formula  symmetry  case  theory  remark  mean atomic volume [Å³/atom]  experiment
C<sub>3</sub>H<sub>5</sub>N<sub>3</sub>O<sub>8</sub>  Cmc2<sub>1</sub>, orthorhombic  -  vdW-DF3-opt2  -  9.9  volume = 10.48 Å³/atom (293 K, diffraction)
Ga<sub>2</sub>InO<sub>6</sub>Sc  Imm2, orthorhombic  -  MACE-MPA-0 (machine-learned potential)  -  11.7  -
Cu<sub>2</sub>O<sub>4</sub>Zn  Fd-3m, cubic  -  LDA  doubtful  9.9  -
AlB<sub>4</sub>Mn<sub>3</sub>  Pmmm, orthorhombic  -  r2SCAN+rVV10  doubtful  8.9  -
GdMg<sub>2</sub>Pd  I4/mmm, tetragonal  -  LDA+U  doubtful: it relaxed to a cell whose proportions differ from the given one's by over 8%  19.3  -
Al<sub>4</sub>FeGa<sub>2</sub>Sc<sub>2</sub>  I4/mmm, tetragonal  -  r²SCAN  -  17.2  -
TlNiAlF6  P312  -  MACE-MPA-0 (machine-learned potential)  -  16.2  -
Ca2Sb3AsP2  P1  -  r²SCAN  -  26.8  -
Pd<sub>2</sub>Ti<sub>5</sub>  I4/mmm, tetragonal  -  PET-OMat-S (machine-learned potential)  -  16.6  -
diyttrium trisulfide  Fddd, orthorhombic  -  r²SCAN  -  26.0  Y2S3 (P21/m): volume = 23.57 Å³/atom (293 K, diffraction)
C<sub>2</sub>HgN<sub>2</sub>O<sub>2</sub>  Cmce, orthorhombic  P = 4.5 GPa  r2SCAN+D3(BJ)  -  12.6  -
antiperovskite Ca3SnO  Pm-3m  -1.5% uniaxial strain along [111]  LDA  -  20.7  unstrained Ca3SnO (Pm-3m): volume = 22.59 Å³/atom (diffraction)